DFT results

At the PBEsol level, magnesium peroxide in Pa$\bar{3}$ (compare: mixture) shows a GGA-PBEsol atomic volume of 9.45 Å^3/atom and an E$_f$ (PBEsol) of -1.755 eV/atom. Experimentally, it has a formation enthalpy of -148.9 kcal/mol (298 K). According to PBEsol, LaCO in C2/m (compare: mixture) has a GGA-PBEsol atomic volume of 16.75 Å^3/atom and an E$_f$ (PBEsol) of -1.891 eV/atom. Experimentally, it has a formation enthalpy of -1339 kJ/mol for La2O2C2 (CO equilibrium pressure over La2O3 + C). According to PBEsol, V$_3$AsN in Cmcm (compare: mixture) has a GGA-PBEsol atomic volume of 11.57 Å^3/atom, an E$_f$ (PBEsol) of -0.878 eV/atom and a largest magnetic moment on any atom in GGA-PBEsol of 0.00 Bohr magnetons. At the PBEsol level, orthorhombic dinickel silicide (compare: mixture) shows a GGA-PBEsol atomic volume of 10.61 Å^3/atom and an E$_f$ (PBEsol) of -0.625 eV/atom. When it is measured, the volume is 10.92 Å³/atom (diffraction) and the formation enthalpy is -34.1 kcal/mol (orthorhombic, 298 K). At the PBEsol level, rock-salt nickel hydride (compare: elements) shows a GGA-PBEsol atomic volume of 6.18 Å^3/atom and an E$_f$ (PBEsol) of -0.136 eV/atom. In experiments on it, the formation enthalpy is -4.4 kJ/mol. At the PBEsol level, rock-salt tin arsenide (compare: structure) shows a GGA-PBEsol atomic volume of 23.31 Å^3/atom and an E$_f$ (PBEsol) of -0.087 eV/atom. At the PBEsol level, potassium dihydrogen vanadate in Fdd2 (compare: mixture) shows a GGA-PBEsol atomic volume of 13.28 Å^3/atom and an E$_f$ (PBEsol) of -1.895 eV/atom. According to PBEsol, NiTiGe in Pnma (compare: structure) has a GGA-PBEsol atomic volume of 13.49 Å^3/atom and an E$_f$ (PBEsol) of -0.747 eV/atom.